## Heusler Pd2TiSn in Fm-3m
DFT-PBEsol results
lattice parameter a: 6.378 Å
experiment: a = 6.335 Å (cubic MnCu2Al-type full Heusler, 300 K, powder XRD)

## defect chalcopyrite cadmium indium telluride, on the r2SCAN+rVV10 structure
r2SCAN0 results
computed smallest direct gap: 2.53 eV
experiment: smallest direct gap 1.25 eV

## C15 RbBi2
HSE06+D3 results
heat of formation: -0.35 eV per atom

## tetragonal tungsten silicide
r2SCAN+rVV10 results
heat of formation: -0.33 eV per atom
experiment: formation enthalpy -92.9 kJ/mol, or -0.321 eV/atom (tetragonal)

## c-boron monophosphide
DFT-HSE06 results
computed energy band gap: 1.96 eV
experiment: band gap 2.0 eV (298 K)

## L12 PdAu3 in Pm-3m
PBE0 results
lattice parameter a: 4.075 Å

## beta-Ga2Se3 in Cc
BEEF-vdW results
cell volume per atom: 26.7 Å3/atom
experiment: volume 24.56 Å³/atom (diffraction)

## EuIG garnet
r2SCAN0 results
cell volume per atom: 12.1 Å3/atom
experiment: volume 12.20 Å³/atom (diffraction)

## BaSn5 in P6/mmm
rev-vdW-DF2 results
lattice parameter a: 5.424 Å
unit cell dimension c: 7.086 Å
experiment: a = 5.37, c = 7.097 Å (hexagonal, single crystal, 300 K, single-crystal X-ray diffraction)

## β-manganous sulfide
r2SCAN+rVV10 results
atomisation energy per atom: 4.37 eV per atom
experiment: MnS (Fm-3m): cohesive energy 773.7 kJ/mol (enthalpy of atomisation at 298 K)

## CsCl-type cobalt monoaluminide
HSEsol results
elastic stiffness coefficient c33: 291 GPa
elastic stiffness coefficient c44: 158 GPa
elastic stiffness coefficient c66: 158 GPa

## K2ZnSn2Se6 in P4/ncc
r2SCANh results
computed energy band gap: 2.58 eV
experiment: K2ZnSn2Se6 (tetragonal): band gap 1.71 eV

## witherite (barium carbonate) in Pnma
r2SCAN+D4 results
heat of formation: -2.48 eV per atom
experiment: formation enthalpy -1216 kJ/mol (298 K)

## monoclinic potassium chlorate(V)
BLYP results
heat of formation: -0.65 eV per atom
experiment: formation enthalpy -397.7 kJ/mol (298.15 K, National Bureau of Standards evaluation of thermochemical measurements)

## demicheleite-(Br) (bismuth thiobromide) in Pnma, on the r2SCAN+rVV10 structure
HISS results
computed smallest direct gap: 3.13 eV
experiment: BiSBr (Pnma): smallest direct gap 2.03 eV (film, photothermal deflection spectroscopy)

## LiGdF4 (lithium gadolinium tetrafluoride) in I4_1/a
optB86b-vdW results
compression modulus: 80 GPa
experiment: bulk modulus 76 GPa (Birch-Murnaghan fit)